* Y2Pd4Zn3 in Cmce: r²SCAN B_0 117 GPa
* Ba6Ag5 in Immm, orthorhombic: r²SCAN B_0 22 GPa
* ThIr3 in R-3m, rhombohedral: r²SCAN B_0 235 GPa
* delta-Sb2Te: r2SCAN+D4 B_0 33 GPa
* Sc3BO6 in Pnma, orthorhombic: r2SCAN+rVV10 B_0 181 GPa
* Sc4GeTe4 in C2/m: r2SCAN+rVV10 B_0 51 GPa
* BaSnO2 in P21/c: r2SCAN+rVV10 B_0 58 GPa
* Fe7Al3 in C2/m, monoclinic: r²SCAN B_0 151 GPa
* Sc3PbC in Pm-3m, cubic: r2SCAN+rVV10 B_0 106 GPa
* La6Ir2Cu in P-31m, trigonal: PBEsol B_0 39 GPa
* NiOs2O6 in P321: r²SCAN B_0 255 GPa
* Mg3Pd4In2 in R-3m, rhombohedral: r2SCAN+rVV10 B_0 102 GPa
* Ni6Zn2B in Fm-3m, cubic: r2SCAN+rVV10 B_0 204 GPa
* orthorhombic perovskite lanthanum gallium oxide: r²SCAN B_0 180 GPa; vs measured: bulk modulus = 165 GPa (second-order Birch-Murnaghan fit to published V-P data)
* Cs2CoSiO4 in Cmc2_1, orthorhombic: r2SCAN+U B_0 39 GPa
* BaSr7Cr8O32 in P1, triclinic: r²SCAN B_0 60 GPa
* Zr2V2FeCo in C2/m, monoclinic: r²SCAN B_0 145 GPa
* CsYHgSe3 in Cmcm: r2SCAN+rVV10 B_0 28 GPa
* Zn7ReO8(O2)4 in P1: r²SCAN B_0 55 GPa
* TiPd3In in C2/c: r²SCAN B_0 163 GPa
* Nb5Ge3 in I4/mcm: r²SCAN B_0 193 GPa
* Mn2RuGe5 in P-4n2: r²SCAN B_0 97 GPa
* Sm5Ir3 in P4/ncc, tetragonal: r²SCAN B_0 81 GPa
* MgIrO4 in Cmmm, orthorhombic: r²SCAN B_0 165 GPa
* Zr4Ru2In5 in P2/m, monoclinic: r²SCAN B_0 100 GPa
* Cd31Be8TaTe40 in P1: r2SCAN+rVV10 B_0 45 GPa
* Fe3Co4Ge in Im-3m: r²SCAN B_0 200 GPa
* Pd23CuSb12Te12 in R3, rhombohedral: r²SCAN B_0 107 GPa
* Y2Se2S in Immm: r2SCAN+rVV10 B_0 51 GPa
* GdICl2 in C2/m, monoclinic: r2SCAN+rVV10 B_0 13 GPa
* V4SiC3 in P63/mmc: r²SCAN B_0 253 GPa
* AgMg2GaS4 in Pmn2_1, orthorhombic: r²SCAN B_0 63 GPa